Simulation summary

| crystal | symmetry | case | functional | result | measured |
|---|---|---|---|---|---|
| GeO(SO4) | C2/c, No. 15 | - | derived from a search for surface states (r2SCAN) | fraction of the bulk semilocal band gap retained at the surface 88 % | - |
| TiSiS | P4/nmm | - | DFT-r2SCAN | net magnetization 0.00 μ_B/atom | - |
| Zr2MoBN2 | Cmcm | - | DFT-r2SCAN | bulk modulus B0 279 GPa | - |
| Na3Zn2SbO6 | C2/m | element: Na | DFT-r2SCAN | E_bind (least tightly bound Na atom) 3.91 eV; potential vs. Na metal for removing the least tightly bound Na atom 3.91 V; volume occupied by the most loosely bound sodium atom -0.3 Å3; change in total magnetic moment of the cell on removing one Na atom 1 μB; voltage for removal of the first Na atom 3.91 V | - |
| HfFe | Pm-3m, No. 221 | - | DFT-r2SCAN | crystallographic density Dx 12.66 g cm⁻³; energy above the convex hull of competing phases 61 meV per atom; cohesive energy of the solid 5.64 eV atom⁻¹; density of states at the Fermi energy 0.34 per eV per atom | - |
| TiNb2Co2NiSi3 | P2_1/c, No. 14 | (201) facet, no spin | DFT-r2SCAN | specific surface energy 2.69 J/m² | - |
| D03 TbMg3 | - | - | DFT-r2SCAN | volume 24.4 Å³/atom | volume 24.27 Å³/atom (diffraction) |
| CuBeGaSeS2 | Cc | (010) surface, slab: large | the study of adsorption in HSE06+D4 (starting from r2SCAN+rVV10's structures) | CO adsorption energy (HSE06+D4) -0.71 eV | - |
| CuF (copper monofluoride) | P3_121, No. 152 | - | DFT-r2SCAN | volume 12.2 Å³/atom | - |
| TiPdSi | Pnma, No. 62 | (210) facet | DFT-r2SCAN | work function φ 4.57 eV | - |
| Rb2Y3BO4N2 | R-3m, No. 166 | - | PBEsol ΔSCF, scaled to measurement | estimated energy of the first Ce³⁺ 4f–5d absorption band 2.39 eV | - |
| Be4Ga5Al3O16 | P-1 | - | DD-r2SCANH with spin-orbit coupling | Eg^dir − Eg (DD-r2SCANH) 0.05 eV | - |